Simulation summary

formula & symmetry & system & theory & remark & result & experiment \\
\hline
orthorhombic Y2MoN3 & Pnma, #62 & - & r2SCAN meta-GGA & - & magnetization M 0.0 μ_B/atom & - \\
monoclinic BiCu4O4 & C2/m, #12 & - & r2SCAN+rVV10 & - & maximum on-site magnetic moment 0.61 μ_B; saturation magnetic polarisation Js 0.00 T; ferromagnetic stabilization energy relative to the lowest competing magnetic order -15 meV per magnetic atom & - \\
monoclinic ScAlSiO5 & P2_1/c, #14 & - & r2SCAN meta-GGA & - & magnetization M 0.0 μ_B/atom & - \\
CrNi2Ir & P4/nmm & - & r2SCAN meta-GGA & - & maximum on-site magnetic moment 2.27 μ_B; saturation magnetic polarisation Js 0.00 T; absolute spin polarisation at the Fermi level 0.00 %; ferromagnetic stabilization energy relative to the lowest competing magnetic order -238 meV per magnetic atom & - \\
chalcopyrite CuAlS2 & I-42d & - & r2SCAN+rVV10 & - & B0 91 GPa & bulk modulus 99 GPa (300 K, X-ray diffraction under pressure) \\
cubic V6InSn (210) & Pm-3, #200 & - & DFT (PBEsol) & - & E_vac − EF 4.3 eV & - \\
Ni5Pd2Cu & P4/mmm & - & DFT (PBEsol) & the magnetic order is undecided & magnetization M 0.4 μ_B/atom & - \\
cubic TiMoRe2 & Fm-3m, #225 & - & r2SCAN meta-GGA & - & modulus of rigidity (G) 147 GPa; Young's modulus E 377 GPa & - \\
monoclinic Hf6V2Ge & C2/m, #12 & - & r2SCAN meta-GGA & - & cell volume per atom 20 Å^3/atom & - \\
tetragonal Zr2Zn2Sn & I4_1/amd, #141 & - & r2SCAN meta-GGA & - & ΔHf -0.4 eV per atom & - \\
orthorhombic Ca3Al2As4 & Pnnm, #58 & - & r2SCAN+rVV10 & - & density 3.69 g/cm3; formation energy ΔEcp relative to the most competing phases -28 meV per atom; atomization energy per atom 4.09 eV per atom & Ca3Al2As4 (C2/c): density 3.71 g/cm³ (X-ray density, X-ray diffraction) \\
rhombohedral ZnCoO2 & R3m, #160 & - & r2SCAN+U & - & density 5.47 g/cm3 & - \\
monoclinic PtInS4 & P2/m, #10 & - & r2SCAN+rVV10 & - & density 5.95 g/cm3; formation energy ΔEcp relative to the most competing phases 146 meV per atom; atomization energy per atom 3.91 eV per atom & - \\
monoclinic BiGaO3 & Pm, #6 & - & optB86b-vdW & - & density 8.24 g/cm3 & - \\
Ag4RuO5 & P-1 & - & r2SCAN meta-GGA & - & density 7.25 g/cm3; formation energy ΔEcp relative to the most competing phases 0 meV per atom; atomization energy per atom 3.67 eV per atom & - \\
monoclinic ZrNiCu2 & P2_1/c, #14 & - & r2SCAN meta-GGA & - & ΔHf -0.3 eV per atom & - \\
orthorhombic RuRe2O6 & Pbcn, #60 & element: Ru & r2SCAN meta-GGA & - & mean screening shift of the Ru 3d5/2 core level 0.03 eV & - \\
orthorhombic Sr3MnO4 & Pca2_1, #29 & - & r2SCAN meta-GGA & - & density 4.92 g/cm3; formation energy ΔEcp relative to the most competing phases 52 meV per atom; atomization energy per atom 5.19 eV per atom & - \\
tetragonal Nb3Mn2Pd & I4_1/amd, #141 & double counting: fixed, bands: r2scan, kelvin: 600 & r2SCAN+DMFT at 600 K with a fixed double counting & - & magnetic-ion share of the DMFT DOS at the gap edge where that share is smaller (0 if gapless or if a wide band sets the gap) 0.00 % & - \\
orthorhombic Sc3MnC4 & Immm, #71 & - & DFT (PBEsol) & - & magnetization M 0.0 μ_B/atom & - \\
orthorhombic Zn2ZrGeN4 & Pmn2_1, #31 & - & r2SCAN meta-GGA & - & calculated E_gap 2.9 eV & - \\
orthorhombic Y2CuHfO6 & Pbcn, #60 & - & PET-OMat, harmonic, on a structure that the potential relaxed and DFT didn't & - & MLIP-predicted lowest ω_opt(Γ) (< 0 if imaginary) 48 cm⁻¹; maximum phonon frequency at Γ from a machine-learned interatomic potential (no NAC) 700 cm⁻¹; minimum phonon frequency over cell-doubling q-points with a machine-learned interatomic potential (negative values denote imaginary frequencies) 29 cm⁻¹; wavenumber of the largest imaginary mode from a machine-learned force field (written as negative, 0 if absent) 0 cm⁻¹; highest phonon frequency from a machine-learned interatomic potential 704 cm⁻¹; average vibrational frequency calculated with a machine-learned force field 309 cm⁻¹ & - \\
rhombohedral CdSn2As2 & R-3m, #166 & - & r2SCAN+rVV10 & - & B0 59 GPa & - \\
rhombohedral Fe7CoRh6 & R-3, #148 & u: 4.5, double counting: fixed, bands: r2scan, kelvin: 600 & r2SCAN+DMFT at 600 K with U = 4.5 eV and a fixed double counting & - & magnetic-ion share of the DMFT DOS at the gap edge where that share is smaller (0 if gapless or if a wide band sets the gap) 0.00 % & - \\
rhombohedral ordered In0.5Al0.5BO3 & R-3, #148 & - & r2SCAN, at 300 K with vibrations & - & vibrationally corrected r²SCAN volume at room temperature 9.22 Å^3/atom & - \\
monoclinic HfTi3O5 & P2_1, #4 & - & r2SCAN+U & - & density 6.53 g/cm3; formation energy ΔEcp relative to the most competing phases 90 meV per atom; density of states at the Fermi level 0.06 per eV per atom & - \\
monoclinic Cr3Si4O12 & C2, #5 & - & r2SCAN+U+rVV10 & - & density 3.73 g/cm3; formation energy ΔEcp relative to the most competing phases 56 meV per atom & - \\
LuCuO3 & P21/c & - & r2SCAN+U & - & magnetization M 0.0 μ_B/atom & - \\
tetragonal Pt4Ge & I4/mmm, #139 & - & r2SCAN meta-GGA & - & density 17.60 g/cm3; formation energy ΔEcp relative to the most competing phases 12 meV per atom; atomization energy per atom 5.57 eV per atom; density of states at the Fermi level 0.47 per eV per atom & - \\
MnCoAs & P4/nmm & - & r2SCAN meta-GGA & - & cell volume per atom 14 Å^3/atom & - \\
SiB20P20 & I41md & - & r2SCAN meta-GGA & - & magnetization M 0.0 μ_B/atom & - \\
ScNi3H & P63/mmc & - & r2SCAN meta-GGA & - & B0 167 GPa & - \\